Simulation summary

MgZn2SSe2 (space group I-4m2), (100) surface, 7.9 Å film
functional: r2SCAN-L
remark: doubtful: it includes the strain energy of another functional's geometry
specific surface energy: 0.45 J m⁻²

Mg2MoInO6 (space group R3), Li substituting for Mg (site 1 of 2), 1 in 8
functional: r2SCAN meta-GGA
unit cell dimension a: 5.224 Å
c-axis lattice parameter: 14.05 Å
⟨d$_{NN}$⟩ (dopant site, 6-fold coordination): 2.250 Å
lattice volume change on a per-atom basis: -0.117 %

ScCuIn (space group P63/mmc)
functional: HSE06 hybrid DFT
remark: doubtful: it includes the strain energy of another functional's geometry
formation energy: -0.39 eV atom⁻¹

Mo2ReSe6 (space group Cm), sheet, 1 layer
functional: r2SCAN+D3(BJ)
work function φ: 4.12 eV

Cr$_4$AuGeC$_2$ (space group P-6m2, No. 187)
functional: MACE-MPA-0 (machine-learned potential)
remark: without LO-TO splitting
maximum zone-center phonon frequency (no LO-TO splitting): 433 1/cm

cubic Ti$_2$C
functional: DFT (PBEsol)
average DOS within approximately ±0.4 eV of the Fermi level: 0.521 states/eV per atom

NpSi$_3$ (space group P4/mmm, No. 123), Ta$_\text{Np}$, 1 of 8 replaced
functional: PET-OMat-S (machine-learned potential)
ΔE$_{sub}$: 1.74 eV

Pt$_7$Cu$_2$ (space group P-31m, No. 162)
functional: DFT (PBEsol)
computed bandgap energy: 0.00 eV

Cs$_5$Nb$_2$S$_4$Br$_9$ (space group Immm, No. 71), H$_\text{i}$[0], periodic cell with 40 atoms
functional: DD-RSH-CAM
remark: doubtful
computed largest spacing between adjacent energy levels near the Fermi level: 2.582 eV

β-B$_3$Si, Fe$_\text{B}$ (site 2 of 4), 1 of 48 replaced
functional: HSE06 hybrid DFT
computed largest spacing between adjacent energy levels near the Fermi level: 1.274 eV
computed energy separation between the highest filled and lowest empty states: 1.274 eV
total magnetization of the cell: 1 μB
maximum spin magnetic moment on a single atom: 1.270 μB
measured: undoped B3Si (Imma): band gap 2.0 eV (diffuse reflectance)

Ni$_3$Cu$_3$Sn$_2$ (space group Pmmm, No. 47)
functional: r2SCAN meta-GGA
unit cell dimension a: 3.807 Å
lattice parameter b: 3.815 Å
c-axis lattice parameter: 7.262 Å

BaSr2InGaSn2 (space group Imm2)
functional: r2SCAN meta-GGA
unit cell dimension a: 4.593 Å
lattice parameter b: 5.045 Å
c-axis lattice parameter: 20.61 Å
volumetric mass density: 5.109 g/cc
mean nearest-neighbour (NN) spacing: 3.056 Å
average nearest-neighbor distance around Ba (CN = 7): 3.536 Å

ZrAuIn (space group P6$_3$/mmc, No. 194), (11-20) facet, 7.2 Å slab
functional: BLYP
work function φ: 3.55 eV

CuAuAgZn$_4$ (space group P2/m, No. 10)
functional: DFT-LDA
average DOS within approximately ±0.4 eV of the Fermi level: 0.263 states/eV per atom

Co$_2$Hf$_3$Si$_4$ (space group C2/m, No. 12), (110) facet, 10.7 Å slab
functional: r2SCAN meta-GGA
average DOS within approximately ±0.2 eV of the Fermi level: 0.570 states/eV per atom

La$_4$SnAsS$_2$ (space group P2/m, No. 10), P$_\text{As}$, 1 of 4 replaced
functional: DFT-LDA
remark: doubtful: it includes the strain energy of another functional's geometry
ΔE$_{sub}$: 0.00 eV

Au4InGa2, (10-11) film, about 11 Å thick (on the ordered crystal's own axes)
functional: DFT (PBEsol)
work function φ: 4.55 eV

EuGa2Al2 (space group I4/mmm)
functional: TASK
remark: doubtful: the run may have ended in a false, metastable or unconverged electronic or spin state
average DOS within approximately ±0.4 eV of the Fermi level: 0.497 states/eV per atom
electron spin polarization in an energy window around E$_F$: 54.71 %
maximum spin magnetic moment on a single atom: 6.560 μB

Fe$_2$PtNi$_4$ (space group Cm, No. 8)
functional: r2SCAN+rVV10
magnetic moment: 1.33 μB per atom

NiAu2Zn3 (space group P4/mmm), (101) surface, 8.6 Å film
functional: OFR2
work function φ: 4.32 eV

BaIr$_2$In$_9$ (space group P6/mmm, No. 191), Ru$_\text{Ir}$, 1 of 4 replaced
functional: HSE06 hybrid DFT
average DOS within approximately ±0.4 eV of the Fermi level: 0.181 states/eV per atom

Hg$_2$Zn$_3$Te$_5$ (space group R3m, No. 160)
functional: r2SCAN meta-GGA
formation energy: -0.39 eV atom⁻¹

TiSn$_2$TaSe$_8$ (space group C2/m, No. 12), V$_\text{Se}$[0] (site 1 of 4), 24-atom supercell, referenced to the pure elements
functional: r2SCAN+D3(BJ)
formation enthalpy: 1.64 eV

Ba$_2$SrPd$_9$ (space group C2/m, No. 12), Ba$_\text{i}$[0], 36-atom supercell, referenced to the pure elements
functional: r2SCAN meta-GGA
formation enthalpy: 1.73 eV